Calculated properties

Crystal  Space group  System  Functional  Result  experiment
TlFe3Te3  P21/m  -  DFT (r2SCAN)  density 7.35 g/cm³; energy above competing phases 43 meV/atom; cohesive energy 3.40 eV/atom; states at Fermi level 0.67 per eV per atom  -
Rb₂MoF₆  P-3m1, trigonal  element: Mo  r2SCAN+U (U by linear response)  band gap by r2SCAN+U, with its own U and no V 2.19 eV  -
MgMnInS₄  Imma, orthorhombic  -  DFT (r2SCAN)  volume 21 Å³/atom  -
monoclinic Bi₂O₃  -  -  r2SCAN+rVV10  density 9.52 g/cm³; cohesive energy 4.07 eV/atom  density = 9200 kg/m³, or 9.2 g/cm³ (bismite, 298 K), cohesive energy = 1735.6 kJ/mol (298.15 K, enthalpy of atomisation at 298 K)
CoBe₄Al  F-43m, cubic  -  DFT-PBE  energy of formation -0.3 eV/atom  -
RbBr  P6₃/mmc, hexagonal  -  r2SCAN+rVV10  volume 40 Å³/atom  RbBr (Fm-3m): volume = 40.65 Å³/atom (diffraction)
elpasolite Rb₂KFeF₆  -  -  DFT-PBE  density 3.42 g/cm³; energy above competing phases -8 meV/atom; cohesive energy 4.04 eV/atom  -
GdRhPdSn  F-43m  -  DFT-PBE  largest atomic moment 6.95 μB; magnetisation 0.00 T; size of the spin polarisation at Fermi level 0.0 %; lead of parallel spins over the best other order -3 meV per magnetic atom  -